Computed values

tetragonal Mg₄ZnGa (space group P4/mmm); PBEsol; volume: 19.5 Å³ per atom
orthorhombic Mg₃S₂Se (space group Immm); MS-PBEl; volume: 18.9 Å³ per atom
hexagonal BaAu₅ (space group P6/mmm); PET-OMAD-S (machine-learned potential); volume: 22.3 Å³ per atom [measured: volume 21.23 Å³/atom (diffraction)]
Y2ScIrGa3SnGe (space group Pm); PET-MAD-S 1.6 (machine-learned potential); volume: 19.9 Å³ per atom
BaRuAs (space group P4/nmm); HISS; volume: 28.8 Å³ per atom
ScAsS4 (space group I-4); LDA (remark: doubtful: it relaxed to a cell whose proportions differ from the given one's by over 8%); volume: 21.5 Å³ per atom
orthorhombic NaCP (space group Pmmn); PET-OMat-S (machine-learned potential); volume: 24.4 Å³ per atom
rocksalt SnAs (space group Fm3̄m); r²SCAN; volume: 23.8 Å³ per atom